{"compound": "ZnHgSbI", "space_group": "Pmma", "system": "hydrogen in an interstitial position", "method": "r²SCAN+rVV10, against HSE06's band edges", "EC − ED [eV]": 1.35, "energy of the defect's acceptor level (E_VBM = 0) [eV]": 0.55, "depth of the defect's deepest level from the nearer band edge [eV]": 0.55, "ΔE_form(H_i, q = +1) at the VBM [eV]": 0.83}
{"compound": "NiCoCaSi2", "space_group": "I-4m2", "method": "DFT-r2SCAN", "mass density [g/cm^3]": 4.72, "decomposition energy ΔEd (compound minus competing phases) [meV atom⁻¹]": 0, "cohesive energy Ec [eV per atom]": 4.75, "total DOS at the Fermi energy [per eV per atom]": 0.44}
{"compound": "MoPb15S16", "space_group": "I4/mmm", "method": "r²SCAN+rVV10", "mass density [g/cm^3]": 7.49, "decomposition energy ΔEd (compound minus competing phases) [meV atom⁻¹]": 70, "cohesive energy Ec [eV per atom]": 3.77, "total DOS at the Fermi energy [per eV per atom]": 0.12}
{"compound": "RhSnCl5", "space_group": "P21/c", "system": "(10-2) surface", "method": "DFT-r2SCAN", "ionization energy [eV]": 7.15}
{"compound": "Al4Fe", "space_group": "C2/c", "method": "DFT-r2SCAN", "site magnetic moment (max.) [Bohr magnetons]": 1.02, "volume magnetization μ0M [T]": 0.14, "absolute DOS spin polarization at EF [%]": 8, "energy advantage of parallel spin alignment over the best alternative arrangement [meV per magnetic atom]": 9}
{"compound": "Bi6ThTcO8(NO3)8", "space_group": "Cm", "method": "DFT-HSE06", "theoretical band gap [eV]": 2.53}
{"compound": "AlRuThH2 (10-13)", "space_group": "P6_3/mmc", "method": "DFT-r2SCAN", "surface energy [J/m2]": 1.33}
{"compound": "ScTlS2", "space_group": "P6_3/mmc", "method": "DFT-HSE06", "theoretical minimum direct energy gap [eV]": 2.69, "theoretical band-gap energy (incl. SOC) [eV]": 1.27, "measured": "band gap 1.51 eV (optical)"}
{"compound": "MgAl3PTe4", "space_group": "P1", "method": "DFT-r2SCAN", "mass density [g/cm^3]": 4.04, "decomposition energy ΔEd (compound minus competing phases) [meV atom⁻¹]": 38, "cohesive energy Ec [eV per atom]": 3.46}
{"compound": "TiZrBa2O6", "space_group": "R-3m", "method": "DFT-HSE06", "theoretical minimum direct energy gap [eV]": 3.77, "theoretical band-gap energy (incl. SOC) [eV]": 3.76, "mass density [g/cm^3]": 6.21, "decomposition energy ΔEd (compound minus competing phases) [meV atom⁻¹]": 10, "measured": "TiZrBa2O6 (alloy, Pm-3m): band gap 3.3 eV (diffuse reflectance)"}
{"compound": "Ga2Y10TeS7", "space_group": "Pm", "method": "DFT-PBEsol", "total magnetic moment per atom [μB per atom]": 0.00}
{"compound": "SrHfB2O6 (01-12)", "space_group": "R-3", "method": "r²SCAN+rVV10", "ionization potential (semilocal DFT) [eV]": 7.73, "CBM depth below vacuum (semi-local functional) [eV]": 1.88}
{"compound": "BaCaCdGa2GeO8", "space_group": "Pc", "method": "a hybrid's calculation of manganese's light (HSE06 ΔSCF on r²SCAN+U's structure, scaled to measurement)", "photon energy of Mn(II) emission [eV]": 2.23}
{"compound": "Na2AgAs", "space_group": "Cmcm", "system": "(100) surface", "method": "r²SCAN+rVV10", "surface energy [J/m2]": 0.49}
{"compound": "BeRb2SiO4", "space_group": "P6_3mc", "method": "DFT-r2SCAN", "mass density [g/cm^3]": 4.00, "decomposition energy ΔEd (compound minus competing phases) [meV atom⁻¹]": 64, "cohesive energy Ec [eV per atom]": 5.23}
{"compound": "Sn3Ca (10-17)", "space_group": "R-3m", "method": "PET-MAD, on structures that it relaxed and DFT didn't", "remark": "on (10−17), next to Sn", "dissociative adsorption barrier of gas-phase NH3 (MLIP, on MLIP-relaxed structures) [eV]": 0.49, "dissociation barrier of adsorbed NH3 (MLIP, on MLIP-relaxed structures) [eV]": 1.40, "transition-state energy for NH3 dissociation (MLIP energies and geometries) [eV]": 0.49, "MLIP energy of adjacent coadsorbed NH3 fragments (MLIP-relaxed structures) [eV]": -0.01}
{"compound": "Al16Ag15SbTe8S24", "space_group": "P1", "system": "spin polarisation off", "method": "r²SCANh", "theoretical band gap [eV]": 1.81}
{"compound": "Sr2Si3O8", "space_group": "P2_1/c", "method": "DFT-HSE06", "theoretical minimum direct energy gap [eV]": 6.28, "theoretical band-gap energy (incl. SOC) [eV]": 6.26, "mass density [g/cm^3]": 3.45, "decomposition energy ΔEd (compound minus competing phases) [meV atom⁻¹]": 23}
{"compound": "Zr5Sc2GeSe14", "space_group": "P-1", "method": "DFT-r2SCAN", "E-modulus [GPa]": 54}
{"compound": "KFeMo2O8", "space_group": "P-3m1", "method": "r²SCAN+U", "total magnetic moment per atom [μB per atom]": 0.00}
{"compound": "Ba2Ru2Cu4As5", "space_group": "I4/mmm", "system": "(105) surface", "method": "DFT-r2SCAN", "surface energy [J/m2]": 0.82}
{"compound": "Cr4PaC4", "space_group": "I4/m", "method": "DFT-r2SCAN", "theoretical band gap [eV]": 0.00}
{"compound": "Ag", "space_group": "R-3m", "method": "r²SCAN+rVV10", "formation enthalpy [eV per atom]": 0.00}
{"compound": "MnFeCo2Ni2GaGe", "space_group": "P-4m2", "method": "DFT-r2SCAN", "formation enthalpy [eV per atom]": -0.27}